Calculated properties

Formula  Symmetry  Case  Method  Remark  Result  experiment
Pb2SSe  -  sheet  vdW-DF-cx  doubtful  valence band maximum below the vacuum level 4.45 eV  -
BN  Fmm2  -  vdW-DF-cx  doubtful: it includes the strain energy of another functional's geometry  relative total energy (P63/mmc phase taken as zero) 0.21 meV atom⁻¹  -
ordered Ta0.5Nb0.5C  P-6m2  +1.5% (0001) biaxial strain  WC  -  cell volume per atom 11.6 Å³ per atom  -
Sn2Pb2Se3Te  P4/mmm  -  DFT-PBEsol  -  cell volume per atom 28.8 Å³ per atom  -
ordered Cd0.5Hg0.5Se  P-4m2  -0.5% (001) biaxial strain  PET-OMAD-S (machine-learned potential)  -  cell volume per atom 28.4 Å³ per atom  -
Y2TaNbO8  C222  [001] axis strained uniaxially by +2.4%  DFT-PBE  -  strain energy Es 2.935 meV atom⁻¹; applied uniaxial stress (σ > 0 for tension) 2.713 GPa  -
Ga4N3P  P-6m2  -  r2SCAN+D3(BJ)  -  crystal density 4.137 g/cc; average nearest-neighbor distance 1.964 angstrom; lattice constant a 3.402 angstrom; c-axis length 14.09 angstrom; mean Ga-site bond distance (CN = 3) 1.964 angstrom  -
FeCo2NiB2  Fmm2  -2% (100) biaxial strain  DFT-PBEsol  -  net spin moment 0.63 μ_B/atom  -
Pb3Si5Ge8  Pmm2  -  LDA+SOC  doubtful: it includes the strain energy of another functional's geometry  formation enthalpy 0.21 eV per atom  -
Nb3WCo12  P4/mmm  -  WC  -  electronic density of states near the Fermi level (within about 0.4 eV) 1.007 states/eV per atom  -
rock salt HfN  Fm-3m  -  DFT-PBEsol  -  electronic density of states near the Fermi level (within about 0.2 eV) 0.311 states/eV per atom; avg. Fermi velocity vF 10.77 10⁵ m/s; directionally averaged bare plasma frequency 9.128 eV; direction-averaged ρλ 6.633 10⁻¹⁶ Ω m²  HfN (Fm-3m): plasma energy = 8.01 eV (film, 295 K, Drude-Lorentz fit to published optical spectra)
Pd4Bi3Sb  P-6m2  -  MACE-MPA-0 (machine-learned potential)  -  C44 33.38 GPa; Voigt-Reuss-Hill Poisson ratio ν_VRH 0.371; longitudinal wave speed cL in a polycrystal 3.304 km s⁻¹; transverse wave speed cT in a polycrystalline solid 1.496 km s⁻¹; Debye temperature (elastic) 177.4 K  -
AgCuS2  P21/c  +2.4% (001) biaxial strain  DFT-PBE  -  cell volume per atom 20.3 Å³ per atom  -
MnAl2Te4  Fmm2  (001) plane strained biaxially by -2.4%, remaining dimensions unchanged  AM05+U  -  largest local spin magnetic moment μ_spin 4.471 Bohr magnetons  -
Sc2InAlN4  C2/m  [100], [010] shear strain component = +1.5%  DFT-PBE  doubtful  electron effective mass m* 0.64 m_e  -
Hf4SnGeSi2O16  P-4m2  +1.6% uniaxial strain along [001], other dimensions held  DFT-PBEsol  -  average nearest-neighbor distance 1.805 angstrom; minimum distance from O to its nearest neighbors 1.648 angstrom; maximum first-shell bond length around oxygen 2.414 angstrom  -
Mn2CoNiSb2  R3m  external pressure of 6 GPa  DFT-PBEsol  -  cell volume per atom 15.4 Å³ per atom  -
InScS3  -  two-dimensional crystal  PBE+D3(BJ)  -  average nearest-neighbor distance 2.510 angstrom; out-of-plane distance between the outermost atoms 6.329 angstrom; lattice constant a 3.515 angstrom; b lattice parameter 13.80 angstrom; mean In-site bond distance (CN = 3) 2.611 angstrom  -
Al5BN3P3  Cm  external pressure of 3 GPa  DFT-PBEsol  -  lattice constant a 12.39 angstrom; b lattice parameter 3.328 angstrom; c-axis length 8.189 angstrom; crystal density 2.880 g/cc; average nearest-neighbor distance 1.936 angstrom  -
Cr3Ge  Pm-3n  -3% uniaxial strain along [110]  PET-OMAD-S (machine-learned potential)  -  cell volume per atom 11.4 Å³ per atom  -
CdSnF6  R-3  -  DFT-PBE  -  cell volume per atom 17.0 Å³ per atom  volume = 15.06 Å³/atom (diffraction)
TaCoTi  P3m1  -  DFT-PBE  -  electronic density of states near the Fermi level (within about 0.2 eV) 1.451 states/eV per atom; avg. Fermi velocity vF 1.990 10⁵ m/s; spin polarization P close to the Fermi level 20.76 %; largest local spin magnetic moment μ_spin 0.575 Bohr magnetons  -
IrAgCd4Al2  R3m  -  DFT-PBEsol  -  electronic density of states near the Fermi level (within about 0.2 eV) 0.370 states/eV per atom  -
Mg3Sb2As2P2  Cmm2  [010] axis strained uniaxially by +1%  vdW-DF-cx  -  electronic density of states near the Fermi level (within about 0.2 eV) 0.231 states/eV per atom  -
wurtzite CdS  P63mc  -  HSE06@PBE  -  theoretical band gap Eg 2.13 eV  band gap = 2.4 eV (greenockite)
MoSTe  R3m  -  GW (G0W0@PBE)  -  theoretical band gap Eg 0.57 eV  -
Ti3NiSi8  Cmmm  -  PET-OMat-S (machine-learned potential)  -  formation enthalpy -0.26 eV per atom  -
Ga6AlN2As5  Cm  -  PET-OMAD-S (machine-learned potential)  -  bulk modulus B0 80 GPa  -
GeSSe  -  sheet  DFT-PBE  doubtful: the gap is so narrow that the bands may be crossed or inverted  theoretical band gap Eg 0.12 eV  -
CaMgCuO3  Imm2  external pressure of 8 GPa  RPBE+D3  -  electronic density of states near the Fermi level (within about 0.2 eV) 0.116 states/eV per atom  -
Mg2HgSeTe2  I-4m2  -  DFT-PBEsol  doubtful  εs 12.3  -
Lu3Mn9Ni2  Immm  -  DFT-PBE  -  formation enthalpy 0.00 eV per atom  -